Calculated properties

## BaPbSr2Hf4O12 (I4/mmm, no. 139), under biaxial strain of -0.5% in the (001) plane
DFT-r2SCAN results
remark: doubtful
hole mass (harmonic mean over directions): 1.598 m_e

## Au3Zn (Pm-3m, no. 221)
PET-OMat-S (machine-learned potential) results
bulk modulus: 125 GPa

## Hf4CN3 (C2/m), started as C2/m (form 1)
DFT-PBE results
density of states within about 0.4 eV of the Fermi level: 0.255 states/eV per atom

## BAl2As2Sb (Cm)
LAK results
remark: doubtful
hole mass (harmonic mean over directions): 0.207 m_e

## Ni2Si3 (P-3m1, no. 164)
LAK results
remark: doubtful: it includes the strain energy of another functional's geometry
formation energy: -0.04 eV/atom

## Ta2F (Fmmm, no. 69)
DFT-PBEsol results
lowest optical phonon at the zone centre (negative if imaginary): 80.42 cm⁻¹

## Sn4SSe2Te (Cm, no. 8)
DFT-PBE results
formation energy: -0.42 eV/atom

## alpha-GeSe (Pnma)
DFT-HSE06 results
calculated smallest direct gap: 1.440 eV
experiment: smallest direct gap 1.15 eV (single crystal, room-temperature absorption)

## TiTa5Ru6 (P2/m, no. 10), -3% (010) biaxial strain, out-of-plane dimension fixed
DFT-PBE results
density of states within about 0.4 eV of the Fermi level: 0.595 states/eV per atom
energy relative to the unstrained cell: 55.41 meV/atom
mean in-plane stress, positive in tension: -19.96 GPa

## ferroelectric LiNbO3 (R3c), -1% uniaxial strain along [1-100]
DFT (LDA) results
remark: doubtful
mean electron effective mass: 1.12 m_e

## Co5AuSn2 (Amm2, no. 38), keeping the Pd5AuSn2 lattice
DFT-PBEsol results
net magnetic moment: 0.97 μB/atom

## fluorite-type cobalt disilicide (Fm-3m, no. 225), under biaxial strain of -1.6% in the (001) plane
DFT-PBEsol results
remark: without LO-TO splitting
highest zone-center phonon frequency: 360 cm-1